Calculations on BaSrPbZrO6 in F-43m with GGA-PBE (remark: doubtful) yield a hole effective mass (harmonic mean over directions) of 1.279 m_0.
With WC, we obtain for ordered Ge0.5Si0.5S2 in I-4 an electron effective mass of 0.80 m_0.
Calculations on BaY2Zr in P-6m2 with GGA-PBEsol (remark: doubtful) yield an average vF of 2.395 10⁵ m/s.
With SevenNet-0 (machine-learned potential), we obtain for ScTaO4 (scandium orthotantalate) in Cmmm a lowest zone-center optical phonon frequency (negative if imaginary) of 44.14 1/cm.
Calculations on Tl6SiGeF14 in Cmmm (at a pressure of 4.5 GPa) with HSE06@PBE yield a calculated electronic band gap of 4.4 eV.
With DFT-LDA, we obtain for wurtzite boron monophosphide a Voigt–Reuss–Hill shear modulus of 171.9 GPa, an E_Hill of 387.5 GPa, a C11 of 428.1 GPa, a C12 of 61.39 GPa and a C13 of 24.92 GPa. In experiments on BP (F-43m), the shear modulus is 136 GPa and the Young's modulus is 324 GPa.
Calculations on K2SnBr6 in P21/c with GGA-PBE yield a density of 3.437 g cm⁻³, a mean nearest-neighbor separation of 2.822 angstrom, an a-axis length of 7.644 angstrom, a b-axis lattice constant of 7.988 angstrom, a unit cell dimension c of 13.09 angstrom and a cell angle beta (conventional cell) of 125.2 deg. Experimentally, K2SnBr6 (P21/c) has a = 7.435, b = 7.437 Å (single crystal, single-crystal X-ray diffraction, on the paper's own axes). Experimentally, K2SnBr6 (phase not stated) has a density of 3.783 g/cm³.
Calculations on a sheet of Cd2AsBr with HSE (remark: doubtful) yield an ionization potential of 5.0 eV.
With GGA-PBE, we obtain for Cu2FCl in P4/mmm (remark: doubtful) a density of states within about 0.2 eV of the Fermi energy of 0.068 states/eV per atom.
Calculations on ordered Ga0.5Al0.5N in P3m1 with GGA-PBEsol yield a C33 of 377.6 GPa, a C44 of 99.17 GPa, a Poisson's ratio (Hill) of 0.257, a Vickers hardness HV from an empirical formula of 17.11 GPa, a longitudinal acoustic velocity (polycrystalline average) of 8.551 km s⁻¹ and a polycrystalline shear wave velocity of 4.888 km s⁻¹.
Calculations on Mg3PAs in Pmm2 (+1% biaxial strain parallel to (001)) with GGA-PBEsol yield a calculated direct band gap of 1.109 eV.
Calculations on Fe2CoNiB4 in Pm (+2% biaxial strain parallel to (010)) with MACE-MPA-0 (machine-learned potential) yield a cell volume per atom of 8 Å3/atom.
With GGA-PBEsol, we obtain for CSiO4 in F-43m a bulk modulus B of 184 GPa.
Calculations on CuAu-ordered Ga2AsSb in P-4m2 (-1.2% biaxial strain in the (001) plane) with DFT-LDA (remark: without LO-TO splitting) yield an ω_max(Γ) of 250 1/cm.
Calculations on spinel V3O4 (+2.4% biaxial strain parallel to (001)) with GGA-PBEsol yield a density of 4.864 g cm⁻³, a mean nearest-neighbor separation of 1.957 angstrom, a distance from vanadium to the furthest atom in its first coordination sphere of 2.044 angstrom and an out-of-plane strain normal to (001) of -1.292 %.
Calculations on ordered Sn0.25Si0.75C in P-43m (+1% biaxial strain parallel to (111), zero out-of-plane strain) with GGA-PBE yield a calculated electronic band gap of 1.7 eV.
Calculations on wurtzite AlSb in P63mc with LDA (VWN) yield a calculated direct band gap of 0.843 eV. Experimentally, AlSb (F-43m) has a smallest direct gap of 2.27 eV (300 K).
Calculations on Na2InSn in F-43m with PBEsol+D3(BJ) yield a cell volume per atom of 24 Å3/atom.
Calculations on GaAlO3 in I4/mcm with r²SCAN yield a cell volume per atom of 9 Å3/atom.
With rev-vdW-DF2, we obtain for MoVTe2Se2 in P3m1 (+1.5% biaxial strain parallel to (0001)) a cell volume per atom of 23 Å3/atom.
With GGA-PBE, we obtain for ordered CdSe0.5Te0.5 in P-4m2 (remark: doubtful: it includes the strain energy of another functional's geometry) a heat of formation of -0.6 eV per atom.
Calculations on CaY in Pm-3m with PET-MAD-S 1.6 (machine-learned potential) (remark: without LO-TO splitting) yield an ω_max(Γ) of 174 1/cm.
Calculations on BaCoCO2 in P4/mmm with CHGNet 0.3.0 (machine-learned potential) yield a lowest zone-center optical phonon frequency (negative if imaginary) of -501.4 1/cm.
Calculations on GeSi3C3Sn in P3m1 with PBE+D3 yield a density of states within about 0.2 eV of the Fermi energy of 0.145 states/eV per atom.